DFT results

Cd3Zn3S2Se4 (P3m1)
functional: PET-OMat-S (machine-learned potential)
cell volume per atom: 25.5 Å³/atom

Na3Ba2CaP2Bi (Amm2)
functional: DFT (r2SCAN)
cell volume per atom: 28.9 Å³/atom

RuZn2Al6 (P-62m)
functional: HSEsol
cell volume per atom: 15.1 Å³/atom

Mg5Se2Te3 (I-4m2), +0.8% uniaxial strain parallel to [001]
functional: DFT (PBEsol)
cell volume per atom: 30.3 Å³/atom

Al2Te5 (I4/m)
functional: DFT (PBEsol)
cell volume per atom: 30.5 Å³/atom

trigonal Se (P3121), +1.5% biaxial strain in the (0001) plane
functional: PET-OMat-S+D3(BJ) (machine-learned potential)
cell volume per atom: 25.8 Å³/atom
measured: unstrained Se (P3221): volume 27.10 Å³/atom (diffraction)

MgTe (Fm-3m), at 2 GPa
functional: DFT (PBEsol)
cell volume per atom: 24.8 Å³/atom
measured: MgTe (P63mc) at ambient pressure: volume 33.00 Å³/atom (diffraction)

ScPt2Ni (P4/mmm)
functional: DFT (LDA)
cell volume per atom: 14.1 Å³/atom

PdAgSn4 (P4/mmm)
functional: rev-vdW-DF2
cell volume per atom: 25.6 Å³/atom

Mn2AlB2 MAB phase, (001) biaxial strain, ε = +3%
functional: HSEsol
cell volume per atom: 9.1 Å³/atom
measured: unstrained Mn2AlB2 (Cmmm): volume 9.35 Å³/atom (diffraction)

RbCsNa2SeS (Imm2)
functional: rev-vdW-DF2
cell volume per atom: 30.4 Å³/atom

D022 TaAl3
functional: TM
cell volume per atom: 15.5 Å³/atom
measured: volume 15.75 Å³/atom (293 K, diffraction)

LuSc2Co3C6 (C2)
functional: DFT (PBEsol)
cell volume per atom: 10.5 Å³/atom

CaLiBi (I4/mmm)
functional: hybrid DFT (HSE06)
cell volume per atom: 27.8 Å³/atom

LaSe2 (Immm), (010) biaxial strain, ε = +0.75%
functional: DFT (PBEsol)
cell volume per atom: 28.6 Å³/atom

InGaO2 (R-3m)
functional: DFT (LDA)
cell volume per atom: 12.5 Å³/atom

TiAgB (Cmcm), (100) biaxial strain, ε = +1.2%
functional: DFT (PBEsol)
cell volume per atom: 12.4 Å³/atom

δ-NbNi3, (010) biaxial strain, ε = +1.6%
functional: DFT (PBEsol)
cell volume per atom: 12.1 Å³/atom
measured: unstrained NbNi3 (Pmmn): volume 12.44 Å³/atom (diffraction)

Pt6SnPb5 (R32), (0001) biaxial strain, ε = -0.75%
functional: DFT (r2SCAN)
cell volume per atom: 21.7 Å³/atom

Co2FePb (Fm-3m)
functional: hybrid DFT (HSE06)
cell volume per atom: 14.4 Å³/atom

InAlN2 (P3m1), +0.5% uniaxial strain along [0001]
functional: LAK
cell volume per atom: 13.3 Å³/atom

TiSiC2 (R3m), +0.5% uniaxial strain parallel to [0001]
functional: DFT (PBEsol)
cell volume per atom: 11.6 Å³/atom

MgCd4Se5 (R3m), (0001) biaxial strain, ε = -2.4%
functional: r²SCAN+D3(BJ)-ATM
cell volume per atom: 27.2 Å³/atom

Cd3SnTe4 (R-3m)
functional: DFT (r2SCAN)
cell volume per atom: 29.0 Å³/atom

SnGeSi2O8 (Immm)
functional: hybrid DFT (HSE06)
cell volume per atom: 9.2 Å³/atom

K2Li4PSb (Pmm2)
functional: optPBE-vdW
cell volume per atom: 24.8 Å³/atom

Ru2B3 (P63/mmc)
functional: DFT (r2SCAN)
cell volume per atom: 9.4 Å³/atom
measured: volume 9.36 Å³/atom (diffraction)

HfTe2 (I4/mmm)
functional: SCAN+rVV10
cell volume per atom: 25.1 Å³/atom

PtTiNb2S8 (P3m1), (0001) biaxial strain, ε = +2.4%
functional: r²SCAN+D3(BJ)-ATM
cell volume per atom: 20.1 Å³/atom

BaSc2HfO6 (R3)
functional: DFT (PBEsol)
cell volume per atom: 13.1 Å³/atom

Mo3WN4 (P-6m2), +1.6% uniaxial strain parallel to [11-20]
functional: hybrid DFT (HSE06)
cell volume per atom: 10.0 Å³/atom

Ru2RhAl3 (P4/mmm)
functional: hybrid DFT (HSE06)
cell volume per atom: 13.1 Å³/atom